DFT results

Calculations on orthorhombic ordered Hg₀.₅Zn₀.₅S (Pmn2₁, orthorhombic) with r2SCAN (remark: without LO-TO splitting) yield an ω_max(Γ) of 319 cm^-1.
With r2SCAN, we obtain for monoclinic O₇Sc₂SnTi (Cm, monoclinic) (remark: without LO-TO splitting) an ω_max(Γ) of 942 cm^-1.
Calculations on Nb8Tl (Fmmm) with SevenNet-l3i5 (machine-learned potential) (remark: without LO-TO splitting) yield an ω_max(Γ) of 195 cm^-1.
With WC, we obtain for tetragonal AgF₄Y (P4/mmm, tetragonal) (remark: without LO-TO splitting) an ω_max(Γ) of 414 cm^-1.
Calculations on orthorhombic Ir₅Ru (Cmmm, orthorhombic) (+1% biaxial strain in the (001) plane) with r2SCAN (remark: without LO-TO splitting) yield an ω_max(Γ) of 213 cm^-1.
With HSE06, we obtain for cubic BaNb₂O₆Pb (Fm3̄m, cubic) (at 7.5 GPa) (remark: without LO-TO splitting) an ω_max(Γ) of 763 cm^-1.
With PET-OMat-S (machine-learned potential), we obtain for Be3Hg2ZnS6 (P3m1) (-3.6% biaxial strain in the (0001) plane, other dimensions held) (remark: without LO-TO splitting) an ω_max(Γ) of 655 cm^-1.
Calculations on alpha-diplatinum silicide (-1.2% biaxial strain in the (100) plane) with BLYP (remark: without LO-TO splitting) yield an ω_max(Γ) of 293 cm^-1.
Calculations on trigonal As₂Rh₂Sr (P3₂21, trigonal) with PBEsol (remark: without LO-TO splitting) yield an ω_max(Γ) of 326 cm^-1.
Calculations on tetragonal ordered NaGa₀.₅Al₀.₅O₂ (I4̄, tetragonal) with MACE-MPA-0 (machine-learned potential) (remark: without LO-TO splitting) yield an ω_max(Γ) of 732 cm^-1.
Calculations on triclinic Cd₂S₃SeSi (P1, triclinic) (on the lattice of Hg2SiSeS3) with PBEsol (remark: without LO-TO splitting) yield an ω_max(Γ) of 504 cm^-1.
Calculations on tetragonal La₄O₄Pb₃Sn (I4mm, tetragonal) with MACE-MPA-0 (machine-learned potential) (remark: without LO-TO splitting) yield an ω_max(Γ) of 455 cm^-1.
With PBEsol, we obtain for wurtzite magnesium selenide (P6₃mc, hexagonal) (remark: without LO-TO splitting) an ω_max(Γ) of 289 cm^-1.
With PBEsol, we obtain for trigonal IrNi₃Rh₅ (P31m, trigonal) (on the lattice of Co5IrNi3) (remark: without LO-TO splitting) an ω_max(Γ) of 358 cm^-1.
With PBEsol, we obtain for tetragonal ordered HgSn₀.₅Ge₀.₅P₂ (I4̄, tetragonal) (remark: without LO-TO splitting) an ω_max(Γ) of 358 cm^-1.
With SevenNet-0 (machine-learned potential), we obtain for trigonal Ga₂MnNi₃ (P3̄m1, trigonal) (+0.75% biaxial strain in the (0001) plane) (remark: without LO-TO splitting) an ω_max(Γ) of 228 cm^-1.
Calculations on Ga3AlAs2Sb2 (P3m1) (-3% biaxial strain in the (11-20) plane, other dimensions held) with r2SCAN (remark: without LO-TO splitting) yield an ω_max(Γ) of 379 cm^-1.
Calculations on hexagonal C₂SeSnV₄ (P6̄m2, hexagonal) with PBEsol (remark: without LO-TO splitting) yield an ω_max(Γ) of 685 cm^-1.
In the lab, unstrained BAs (zinc blende, F-43m) shows a highest zone-centre phonon of 698 cm⁻¹ (single crystal, 294 K, Raman spectroscopy). Calculations on cubic boron monoarsenide (+2% biaxial strain in the (110) plane) with PET-OMat-S (machine-learned potential) (remark: without LO-TO splitting) yield an ω_max(Γ) of 676 cm^-1.
With Stillinger-Weber (force field), we obtain for rhombohedral ordered Hg₀.₈Cd₀.₂Se₀.₂Te₀.₈ (R3m, rhombohedral) (+3.6% shear strain between [11-20] and [0001]) (remark: without LO-TO splitting) an ω_max(Γ) of 202 cm^-1.
With SevenNet-l3i5 (machine-learned potential), we obtain for orthorhombic Ca₂CuS₃ (Immm, orthorhombic) (remark: without LO-TO splitting) an ω_max(Γ) of 291 cm^-1.
Calculations on orthorhombic As₃In₄N (Amm2, orthorhombic) (on the lattice of In4NP3) with PBEsol (remark: without LO-TO splitting) yield an ω_max(Γ) of 487 cm^-1.
Calculations on hexagonal ordered Mg₀.₅Hg₀.₅O (P6₃/mmc, hexagonal) with r2SCAN (remark: without LO-TO splitting) yield an ω_max(Γ) of 749 cm^-1.
Calculations on tetragonal ZnIn₂Se₄ (zinc indium selenide) (P4̄2m, tetragonal) (-1% biaxial strain in the (001) plane) with HSE06 (remark: without LO-TO splitting) yield an ω_max(Γ) of 219 cm^-1.